Calculated properties

Task: estimate the r²SCAN result for SrPd2As2 (I4/mmm, tetragonal).
Answer: calculated band-gap energy 0.00 eV
When SrPd2As2 (ThCr2Si2 type, collapsed tetragonal, I4/mmm) is measured, the band gap is 0 eV (a metal, no gap).

Q: What does r²SCAN give for ordered Hf0.5Ti0.5O2 (012) (P2_12_12, orthorhombic) (remark: with the H2O split)?
A: The ΔE_ads(H2O) at a metal/metalloid cation site is -1.53 eV and the adsorption energy difference (CO minus H2O) at a metal or metalloid cation site is 0.91 eV.

Task: estimate the r2SCAN+rVV10 result for KTi6Nb3Pb3Sn2 (I4mm, tetragonal).
Answer: equilibrium crystal shape (ECS) elongation 1, flatness of the Wulff polyhedron 2.58, relative area of the most exposed facet family in the Wulff construction 56 %, surface energy weighted by Wulff facet area fractions 0.77 J/m2 and E_form (5 nm NP) 0.142 eV atom⁻¹

Task: estimate the RPBE result for skutterudite-type NiP3 (compare: mixture).
Answer: V_RPBE 15.37 Å³/atom and RPBE formation energy -0.270 eV atom⁻¹
As measured, NiP3 (Im-3) has a volume of 14.92 Å³/atom (diffraction) and a formation enthalpy of -37.7 kcal/mol (298 K).

Q: What does r²SCAN give for the (411) surface of Ni8Ru (I4/mmm)?
A: The surface energy σ is 2.44 J/m2.

Q: What does r²SCAN give for a neutral vacant O site (Va_O) in CuSc3O6 (R-3, rhombohedral)?
A: The change in net spin moment caused by a single vacancy is 2 μ_B.

Q: What does r2SCAN+U give for LiSr6La2V3O16 (C2/m, monoclinic)?
A: The B0 is 130 GPa.

Q: What does r²SCAN give for Zr3As (011) (Cmcm, orthorhombic)?
A: The surface energy σ is 1.86 J/m2.

Task: estimate the evGW0 from r2SCAN result for Rb4Mg3Cl10 (I4/mmm).
Answer: minimum direct band gap (evGW0) 8.78 eV

Task: estimate the r²SCAN result for InAsO4 (Cmcm, orthorhombic).
Answer: B0 84 GPa

Task: estimate the r2SCAN+U result for FeTi5Sn2O16 (C2/m, monoclinic).
Answer: E_form -2.68 eV atom⁻¹

Q: What does r²SCAN give for TiW2N5 (Cmcm, orthorhombic)?
A: The E_form is -0.74 eV atom⁻¹.

Q: What does r²SCAN give for Mn5As3 (011) (Imm2, orthorhombic)?
A: The surface energy σ is 0.77 J/m2.

Q: What does the study of adsorption in HSE06 (starting from r2SCAN's structures) give for MnAs2O6 (0001) (P6_3/mcm, hexagonal) (slab: large)?
A: The adsorption energy E_ads of H at the HSE06 level is 1.25 eV.

Q: What does r²SCAN give for CaBiZnVO6 (102) (Ama2, orthorhombic) (remark: perhaps lowered by a distortion)?
A: The surface energy σ is 0.55 J/m2.

Q: What does r2SCAN+U give for WO3 (P6_3cm, hexagonal)?
A: The E_form is -2.19 eV atom⁻¹.
Experiment gives WO3 (monoclinic, P21/c) a formation enthalpy of -842.7 kJ/mol (298 K).

Task: estimate the HSE06 result for Ca4TiGe3O12 (R-3, rhombohedral).
Answer: calculated band-gap energy 5.32 eV

Task: estimate the r²SCAN result for Cr3SnN (P-4m2) (remark: the magnetic order is undecided).
Answer: total magnetic moment per atom 0.00 μ_B/atom

Task: estimate the r2SCAN+rVV10 result for Cs6Ag3BiTa2Te12 (C2/c, monoclinic).
Answer: B0 15 GPa

Task: estimate the PBEsol result for Mg3Al2Ge3As8 (I-43m, cubic).
Answer: cell volume per atom 24.4 Å³/atom

Task: estimate the r2SCAN+rVV10 result for Li2Al2GeTe6 (I-42d, tetragonal).
Answer: cell volume per atom 31.2 Å³/atom

Q: What does r²SCAN give for Ir2Sn2Sb (P6_3/mmc, hexagonal)?
A: The ρ is 11.91 g/cm^3, the decomposition energy (negative if stable) is 65 meV/atom, the cohesive energy is 4.88 eV atom⁻¹ and the DOS at the Fermi level is 0.29 per eV per atom.

Q: What does r2SCAN+rVV10 give for La3GaSe6 (111) (Cmc2_1, orthorhombic)?
A: The surface energy σ is 0.68 J/m2.

Q: What does r²SCAN give for LiMgPt2 (110) (Fm-3m, cubic)?
A: The surface energy σ is 1.48 J/m2.

Task: estimate the r²SCAN result for RbTl3Ca8CoTa9NbSbO39 (P1, triclinic).
Answer: B0 80 GPa

Task: estimate the HSEsol result for LaTaO4 (Pna2_1, orthorhombic).
Answer: static dielectric constant 39.5
Experimentally, LaTaO4 (monoclinic P21/c) has a static permittivity of 21.2 (ceramic, 300 K, infrared reflectivity fit).

Task: estimate the r²SCAN result for Co8Si (301) (I4/mmm, tetragonal) (slab: large).
Answer: ΔE_H2O* (r2SCAN) -0.39 eV, ΔE_NH3* (r2SCAN) -0.74 eV and adsorption energy of H2O relative to that of NH3 at the r²SCAN level 0.35 eV

Q: What does r2SCAN+rVV10 give for Na2Sr3NdCuZn4Si5 (R3m, rhombohedral)?
A: The shear modulus is 35 GPa and the E is 84 GPa.

Task: estimate the r²SCAN result for SrCuGa (P213).
Answer: total magnetic moment per atom 0.00 μ_B/atom

Task: estimate the r2SCAN+U result for CePO4 (P2_1/c, monoclinic) (remark: the magnetic order is undecided).
Answer: total magnetic moment per atom 0.17 μ_B/atom

Task: estimate the r²SCAN result for SmCo2RuB2 (131) (Cmmm, orthorhombic).
Answer: vacuum work function 3.74 eV

Q: What does r²SCAN give for Ta4PtZn2 (P6_222, hexagonal)?
A: The B0 is 209 GPa.